With r²SCAN + SOC, we obtain for C13H16O2 in P21, No. 4 a valence spin splitting of 1 meV and a conduction spin splitting of 0.00 meV.
Calculations on BaInSe2 in P21/c, No. 14 with r²SCAN+rVV10 yield a field gradient Vzz (Ba) of 3.69 ×10²¹ V/m², a field gradient's asymmetry (Ba) of 0.73, a quadrupole coupling size (Ba) of 21.1 MHz, a highest NQR line (Ba) of 11.4 MHz, a field gradient Vzz (In) of -7.17 ×10²¹ V/m² and a field gradient's asymmetry (In) of 0.57.
With r2SCAN, we obtain for Na3Sc2SbS6 in C2/m a computed band gap of 2.0 eV.
With r2SCAN, we obtain for NiRuZnAl in F-43m, No. 216 a unscreened plasma energy of free electrons of 5.53 eV, a lowest plasmon of 19.59 eV, a plasmonic quality −ε1/ε2 at 633 nm of 0.01, a sunlight absorbed by an opaque piece of 42 %, a daylight through a 10 nm film of 27 % and a mean interband ε2 from 800 to 2500 nm of 22.
With r²SCAN+rVV10, we obtain for Ba4Bi2As in C2/m, No. 12 a nearest neighbours (Ba–As) of 3.24 Å and a nearest neighbours (Ba–Bi) of 3.61 Å.
In the lab, ReBe22 (Fd-3m) shows a bulk modulus of 155 GPa (cubic ZrZn22 type, powder, 300 K, high-pressure synchrotron x-ray diffraction). Calculations on ReBe22 in Fd-3m, No. 227 with r2SCAN yield a bulk modulus of 141 GPa.
Calculations on Y4Co3Cu in Pmm2, No. 25 with r2SCAN yield a plasma frequency of 1.56 eV, a rms Fermi velocity of 1.89 ×10⁵ m/s, a resistivity times mean free path of 42.1 ×10⁻¹⁶ Ω m², a lowest plasma frequency of 1.43 eV, a highest plasma frequency of 1.76 eV and a resistivity times mean free path along best axis of 37.1 ×10⁻¹⁶ Ω m².
With HSE06, we obtain for beta-Ge3N4 in P63/m a computed band gap of 3.7 eV.
Calculations on LaNiIrSn2 in P4/nmm with r2SCAN yield a mean Bader basin volume (La) of 21.9 Å³, a mean Bader basin volume (Ni) of 17.0 Å³, a mean Bader basin volume (Ir) of 23.1 Å³ and a mean Bader basin volume (Sn) of 21.0 Å³.
With r2SCAN, we obtain for Zr3Cu4Sn6 in I4/mmm, No. 139 a mean interband ε2 from 800 to 2500 nm of 40.
With r2SCAN, we obtain for Hf4Co4Si7 in I4/mmm a formation energy of -0.7 eV/atom.
With r2SCAN, we obtain for PbSeO4 in P21/c a nearest neighbours (Se–O) of 1.64 Å and a nearest neighbours (Pb–O) of 2.56 Å.
Calculations on YZr2Ru3 in P4/mmm, No. 123 with r2SCAN yield an elastic constant (C11) of 319 GPa, an elastic constant (C12) of 91.8 GPa, an elastic constant (C13) of 88.8 GPa, an elastic constant (C33) of 301 GPa, an elastic constant (C44) of 59.0 GPa and an elastic constant (C66) of 60.0 GPa.
With r²SCAN+rVV10 shifted to the HSE06 gap, we obtain for KScGeSe3 in P21/m, No. 11 a computed onset above band gap of 0.14 eV, an onset of direct absorption at 10 per μm of 2.19 eV, a direct absorption at 589 nm of 6.1 per μm and an efficiency of an ideal solar cell 0.5 μm thick by direct absorption of 26.5 %.
Calculations on Ca2Ni3Ir in R-3m, No. 166 with r2SCAN (remark: metallic, and in good metals electrons carry most of the heat) yield a bulk over shear modulus of 2.18, a longitudinal sound speed of 4.98 km/s, a transverse sound speed of 2.65 km/s, a mean sound speed of 2.97 km/s, a Debye temperature of 353 K and a minimum lattice thermal conductivity of 0.91 W/(m K).
In the lab, SbTeI (phase not stated) shows an optical gap of 1.25 eV (along c, E parallel to c). With HSE06, we obtain for SbTeI in C2/m, No. 12 a computed band gap of 1.2 eV.